First-principles data

r2SCAN gives VCrN (vanadium chromium nitride) (space group P3̄1m, #162) (superlattice period 2 + 2) an average volume per atom of 9.9 Å³ per atom. BEEF-vdW gives Co₄ZrTiSi₄ (cobalt zirconium titanium silicide) (space group P4/mmm, #123) (superlattice period 1 + 1) a calculated band gap E_g of 0.00 eV. PBEsol predicts that a nanosheet of ordered Sn₀.₅Ge₀.₅Te (bilayer, parallel stacking, Sn above subsurface Te) (remark: doubtful) has an electron work function of 4.89 eV. AM05 predicts that Ag₂AsMg₂P (space group P4/nmm, #129) (superlattice period 4 + 4) (remark: doubtful: it includes the strain energy of another functional's geometry) has an enthalpy of formation of -0.28 eV per atom. Experiment gives Pt2Al3 (P-3m1) a formation enthalpy of -0.9846 eV/atom (quoted from the de Boer and Pretorius compilations). LDA gives intermetallic Pt₂Al₃ (space group P3̄m1, #164) (remark: doubtful: it includes the strain energy of another functional's geometry) an enthalpy of formation of -1.03 eV per atom. PET-OMat-S (machine-learned potential) predicts that CuAgIn2Te4 (space group Pm) (2 + 2 superlattice) has an average volume per atom of 33.3 Å³ per atom. HSE06 gives Ir₂SSeSn₂ (space group P1̄, #2) (superlattice period 4 + 4) an average distance from S to its 4 nearest neighbors of 2.442 Å. PBEsol predicts that Ti2Fe2Ni2GaAl (space group P-4m2) has an average volume per atom of 12.1 Å³ per atom. MACE-MPA-0 (machine-learned potential) predicts that LaTaO4 (space group P2/c) has an enthalpy of formation of -3.43 eV per atom. PBEsol predicts that intermetallic Ta₄VW (space group Pmmm, #47) (superlattice period 2 + 2) has an enthalpy of formation of -0.01 eV per atom. HSE06 gives HfNiAuSi2 (space group I-4m2) an enthalpy of formation of -0.47 eV per atom. LDA predicts that intermetallic Ta₄MoWFe₂ (space group P4/mmm, #123) (superlattice period 1 + 1) has an average volume per atom of 14.8 Å³ per atom. PBEsol gives intermetallic Cd₂HfAlPd₄ (space group P4/nmm, #129) (superlattice period 2 + 2) a calculated band gap E_g of 0.00 eV. HSE06 predicts that C₂CdHgN₄ (space group R3̄m, #166) (superlattice period 1 + 1) has an effective mass of electrons of 0.61 m_e. HSE06 predicts that SrSbO2Br (space group P21/m) has an enthalpy of formation of -2.08 eV per atom. SevenNet-0 (machine-learned potential) predicts that AsGa₂In₂P₂Sb (space group P4̄, #81) (superlattice period 2 + 2) has an incompressibility of 50 GPa. LAK gives Ag5Pd5Sn2 (space group Pmmm) (1 + 1 superlattice) an enthalpy of formation of -0.16 eV per atom. PBEsol predicts that BiInAs₂ (bismuth indium arsenide) (space group R3m, #160) has a D(E) averaged from about 0.4 eV below to about 0.4 eV above E_F of 0.475 states/eV per atom. MGGAC predicts that Ir2Ni3 (space group I4/mmm) has a D(E) averaged from about 0.4 eV below to about 0.4 eV above E_F of 1.350 states/eV per atom. MVS predicts that a nanosheet of AsNi₂Se₂ (parallel-stacked bilayer, Se on top of As) has a D(E) averaged from about 0.2 eV below to about 0.2 eV above E_F of 0.474 states/eV per atom. PET-OMAD-S (machine-learned potential) gives In2GaAlSb4 (space group Cm) a VRH shear modulus G of 24.04 GPa, a VRH-averaged elastic modulus E of 61.26 GPa, a Poisson's ratio (Voigt–Reuss–Hill average) of 0.274, a Vickers hardness (empirical model) of 3.630 GPa, a longitudinal wave speed c_L in a polycrystal of 3.807 km/s and a v_t (polycrystal) of 2.123 km/s. PBEsol gives CrFeGeSi (space group P4/nmm, #129) (superlattice period 1 + 1) an average volume per atom of 11.6 Å³ per atom. HSE06 gives BiLu₂Sb (space group R3̄m, #166) a calculated band gap E_g of 0.00 eV. PET-OMat-S (machine-learned potential) gives Al₂CuLiS₂Se₂ (space group C2, #5) (superlattice period 1 + 1) an incompressibility of 56 GPa.